According to PBEsol, orthorhombic CaPtPdGa$_5$ (Imm2, No. 44) has a mean atomic volume of 18.0 Å^3/atom. At the EAM (force field) level, W (Im-3m) shows a mean atomic volume of 15.8 Å^3/atom. Experiment gives it a volume of 15.85 Å³/atom (diffraction). At the PET-OMat-S (machine-learned potential) level, monoclinic Ba$_2$ZnSn (P2$_1$/m, No. 11) shows a mean atomic volume of 38.8 Å^3/atom. According to PBEsol, orthorhombic Sc$_5$ZrRu$_6$ (Immm, No. 71) has a mean atomic volume of 16.0 Å^3/atom. According to PBEsol, orthorhombic CsNpCuS$_3$ (Cmcm, No. 63) has a mean atomic volume of 24.9 Å^3/atom. When CsNpCuS3 (Cmcm) is measured, the volume is 25.55 Å³/atom (100 K, diffraction). According to r2SCAN, orthorhombic Ca$_2$Ti$_2$S$_5$O (Fmm2, No. 42) has a mean atomic volume of 18.6 Å^3/atom. According to HISS, orthorhombic SrPdP (Amm2, No. 38) has a mean atomic volume of 21.9 Å^3/atom. According to PET-OMat-S (machine-learned potential), orthorhombic RuCo$_2$Ni$_2$Al$_5$ (Amm2, No. 38) has a mean atomic volume of 12.2 Å^3/atom. According to r2SCAN, RuO2 (C2/m) has a mean atomic volume of 11.1 Å^3/atom. In experiments on RuO2 (P42/mnm), the volume is 10.46 Å³/atom (diffraction). At the PBEsol level, CaCdPH (P63mc) shows a mean atomic volume of 18.3 Å^3/atom. According to r2SCAN, tetragonal Zr$_4$CoAg$_3$ (P4/mmm, No. 123) has a mean atomic volume of 19.0 Å^3/atom. At the r2SCAN level, tetragonal W$_4$Mo (I4/m, No. 87) shows a mean atomic volume of 15.9 Å^3/atom. According to EAM (force field), Au4Cu3 (I4/mmm) (remark: doubtful: it relaxed to a cell whose proportions differ from the given one's by over 8%) has a mean atomic volume of 14.4 Å^3/atom. At the rVV10 level, MnCr2O8 (P-3) shows a mean atomic volume of 13.4 Å^3/atom. According to r2SCAN+D3(BJ), triclinic Si$_3$GeS$_8$ (P1, No. 1) has a mean atomic volume of 23.2 Å^3/atom. According to r2SCAN, tetragonal YNiP$_2$ (I$\bar{4}$m2, No. 119) has a mean atomic volume of 16.6 Å^3/atom. At the MACE-MPA-0 (machine-learned potential) level, NbCr6Sn3Ge3 (P3m1) shows a mean atomic volume of 15.4 Å^3/atom. According to EAM (force field), orthorhombic Pd$_5$Pt$_7$Al$_4$ (Amm2, No. 38) (remark: doubtful) has a mean atomic volume of 14.9 Å^3/atom. At the r2SCAN level, tetragonal TiV$_3$Mo$_4$Pd$_4$ (I4mm, No. 107) shows a mean atomic volume of 14.8 Å^3/atom. According to PBEsol, monoclinic InGa$_5$Al$_2$N$_2$P$_6$ (Cm, No. 8) has a mean atomic volume of 18.6 Å^3/atom. According to TM, cubic MgCd$_3$Te$_4$ (Pm$\bar{3}$m, No. 221) has a mean atomic volume of 26.9 Å^3/atom. At the PET-OMat-S (machine-learned potential) level, monoclinic Sr$_4$Ni$_8$GaSiGe$_2$ (Pm, No. 6) shows a mean atomic volume of 19.2 Å^3/atom. At the HSE06 level, monoclinic AuRhGeSeS$_3$ (C2/m, No. 12) shows a mean atomic volume of 19.0 Å^3/atom. At the PET-OMat-S (machine-learned potential) level, cubic Mn$_4$FeRh$_7$Si$_4$ (P$\bar{4}$3m, No. 215) shows a mean atomic volume of 13.1 Å^3/atom. According to MACE-MPA-0 (machine-learned potential), tetragonal TiPd$_4$Ni$_3$Ge$_4$ (P$\bar{4}$2m, No. 111) has a mean atomic volume of 14.5 Å^3/atom. At the PET-OMat-S (machine-learned potential) level, Ir4Ag3 (Fmmm) shows a mean atomic volume of 15.9 Å^3/atom. At the PBEsol level, InGa3As3P (Cm) shows a mean atomic volume of 23.4 Å^3/atom. According to MS-B86bl, BaCuAs (P-6m2) has a mean atomic volume of 25.2 Å^3/atom. According to EAM (force field), PtPd4Ag4 (I4/mmm) has a mean atomic volume of 15.6 Å^3/atom. At the PET-MAD-S 1.6 (machine-learned potential) level, Rh2Pd7 (P-31m) shows a mean atomic volume of 14.6 Å^3/atom. At the r2SCAN level, triclinic Ag$_8$Cu (P$\bar{1}$, No. 2) shows a mean atomic volume of 16.7 Å^3/atom. At the MACE-MPA-0 (machine-learned potential) level, hexagonal Ru$_3$Co (P6$_3$/mmc, No. 194) shows a mean atomic volume of 13.0 Å^3/atom.